Q: What does r2SCAN give for a Zn-on-Cu substitution (Zn_Cu) in CuAgNa4P2 (C2/m, no. 12) (on 1 of 4 sublattice sites)?
A: The lattice constant a is 7.019 Å, the lattice constant b is 8.630 Å, the lattice constant c is 5.393 Å, the mean distance from the doped site to its 2 nearest neighbours is 2.266 Å and the change in volume per atom is 0.447 %.

Task: estimate the r2SCAN result for orthorhombic molybdenum hemicarbide.
Answer: lattice constant a 4.729 Å, lattice constant b 6.043 Å, lattice constant c 5.211 Å, density 9.095 g/cm³, mean distance to the nearest neighbour 2.096 Å and shortest distance between two atoms 2.096 Å
Measurements on Mo2C (Pbcn) find a = 4.733, b = 6.029, c = 5.205 Å (orthorhombic beta phase, 300 K, Pbcn setting, powder XRD, on the paper's own axes) and a density of 9.18 g/cm³ (β, orthorhombic).

Task: estimate the r2SCAN result for Pb substituting for In in MgSc2In (Cmcm) (1 in 12).
Answer: lattice constant a 6.752 Å, lattice constant b 10.44 Å, lattice constant c 5.098 Å, mean distance from the doped site to its 12 nearest neighbours 3.207 Å and change in volume per atom 0.187 %

Task: estimate the r2SCAN result for a Lu-on-Y substitution (Lu_Y) in CuY2As2 (P63/mmc, no. 194) (on 1 of 12 sublattice sites).
Answer: lattice constant a 4.096 Å, lattice constant c 14.36 Å, mean distance from the doped site to its 9 nearest neighbours 2.989 Å and change in volume per atom -0.542 %

Q: What does HSE06+D3 give for a Ti-on-Ge substitution (Ti_Ge) in GeS2 (germanium disulphide) (P42/nmc, no. 137) (on 1 of 8 sublattice sites)?
A: The lattice constant a is 3.493 Å, the lattice constant c is 11.45 Å, the mean distance from the doped site to its 4 nearest neighbours is 2.259 Å and the change in volume per atom is 1.195 %.

Q: What does PBEsol give for O substituting for S in Li6S2Se (C2/m) (1 in 8)?
A: The lattice constant a is 5.665 Å, the lattice constant b is 5.666 Å, the lattice constant c is 8.985 Å, the mean distance from the doped site to its 8 nearest neighbours is 2.237 Å and the change in volume per atom is -4.108 %.

Task: estimate the r2SCAN result for Y2Co3Ge (P63/mmc).
Answer: lattice constant a 5.217 Å, lattice constant c 7.869 Å, density 7.649 g/cm³, mean distance to the nearest neighbour 2.623 Å and shortest distance between two atoms 2.501 Å

Q: What does r2SCAN give for Ga2Sc5YN8 (Cm, no. 8)?
A: The lattice constant a is 13.93 Å, the lattice constant b is 3.188 Å and the lattice constant c is 10.56 Å.